Calculated properties

In (space group R-3m) was studied in MACE-MPA-0 (machine-learned potential) (remark: doubtful), where its volume per atom equals 27.2 Å³/atom. Measurements on In (I4/mmm) find a volume of 26.14 Å³/atom (diffraction).

SrAl2HfO6 (space group P4/mmm) was studied in SevenNet-l3i5 (machine-learned potential), where its compression modulus equals 188 GPa.

ordered Nb0.5Ta0.5CrN (space group P4mm) was studied in PET-OMat-S (machine-learned potential), where its lowest zone-centre optic mode frequency (negative when imaginary) equals 114.7 1/cm.

B1 AgBr (at a pressure of 1.5 GPa) was studied in r2SCAN meta-GGA, where its cell length a equals 5.725 Å, its ρ equals 6.647 g/cm^3, its mean NN distance equals 2.863 Å, its d_min(Br–first shell) equals 2.863 Å, its maximum first-shell Br–neighbour separation r_max equals 2.863 Å and its relative volume variation equals -2.972 %. Experiment gives AgBr (face centered cubic, Fm-3m) at ambient pressure a density of 6.47 g/cm³. Experiment gives AgBr (sodium chloride structure, Fm-3m) at ambient pressure a = 5.77 Å (298 K).